CrTi15S32 (#166) by r2SCANh (remark: the magnetic order is undecided) → max. atomic moment 2.72 μB, saturation magnetization 0.04 T
TlUF6 (#225) by r2SCAN+rVV10 (remark: the magnetic order is undecided) → max. atomic moment 0.88 μB, saturation magnetization 0.05 T, energy gain of the FM state over the most stable alternative spin configuration 0.0 meV per magnetic atom
BaNiF4 (#36) by r²SCAN → max. atomic moment 1.68 μB, saturation magnetization 0.00 T, energy gain of the FM state over the most stable alternative spin configuration -49 meV per magnetic atom [experiment: ordered moment = 2 μB (for Ni, approximate, moments along b)]
Sc15VC8 (P3m1) by r²SCAN → max. atomic moment 0.72 μB, saturation magnetization 0.05 T, abs(P(EF)) 8 %, energy gain of the FM state over the most stable alternative spin configuration 63 meV per magnetic atom
Sr16CuNi15O48 (#2) by r2SCAN+U (remark: the magnetic order is undecided) → max. atomic moment 0.42 μB, saturation magnetization 0.01 T, energy gain of the FM state over the most stable alternative spin configuration 0.0 meV per magnetic atom
Mo2O5 (I-4) by r²SCAN (remark: the magnetic order is undecided) → max. atomic moment 0.53 μB, saturation magnetization 0.03 T, abs(P(EF)) 9 %, energy gain of the FM state over the most stable alternative spin configuration 2 meV per magnetic atom
Sc2Mg2N (#164) by r²SCAN (remark: the magnetic order is undecided) → max. atomic moment 0.15 μB, saturation magnetization 0.11 T, abs(P(EF)) 18 %, energy gain of the FM state over the most stable alternative spin configuration 3 meV per magnetic atom
EuMg2Ag (#63) by r²SCAN → max. atomic moment 6.90 μB, saturation magnetization 0.00 T, abs(P(EF)) 0.00 %, energy gain of the FM state over the most stable alternative spin configuration -24 meV per magnetic atom
CaCr4C4 (#87) by revTPSS → max. atomic moment 0.49 μB, saturation magnetization 0.26 T, abs(P(EF)) 27 %, energy gain of the FM state over the most stable alternative spin configuration 6 meV per magnetic atom
La8Ge5Se (#82) by r²SCAN (remark: the magnetic order is undecided) → max. atomic moment 0.09 μB, saturation magnetization 0.05 T, abs(P(EF)) 37 %, energy gain of the FM state over the most stable alternative spin configuration 2 meV per magnetic atom
LiYbO2 (I41/amd) by r²SCAN (remark: the magnetic order is undecided) → max. atomic moment 0.94 μB, saturation magnetization 0.24 T [experiment: ordered moment = 1.26 μB (for Yb, at 0.27 K, by neutron diffraction, on a polycrystal)]
KNF5 (#2) by r²SCAN (remark: the magnetic order is undecided) → max. atomic moment 0.48 μB, saturation magnetization 0.10 T, energy gain of the FM state over the most stable alternative spin configuration 0.0 meV per magnetic atom